Formula & Space group & Case & Method & Result & measured \\
\hline
WGeSi & No. 107 & -2% biaxial strain in the (001) plane & PET-OMat-S (machine-learned potential) & energy relative to the unstrained cell 16.38 meV/atom; mean in-plane stress, positive in tension -9.203 GPa & - \\
β-NaFeO2-type magnesium silicon nitride & - & +1.6% biaxial strain in the (001) plane & HSE06@PBE & theoretical smallest direct gap 5.506 eV & MgSiN2 (Pna21): smallest direct gap 6.35 eV (film, optical transmittance) \\
cubic SrZrO3 & Pm-3m & - & PBE0 & theoretical smallest direct gap 6.049 eV & - \\
TiSiP2I2 & No. 6 & - & DFT-LDA & density of states within about 0.2 eV of the Fermi level 0.305 states/eV per atom & - \\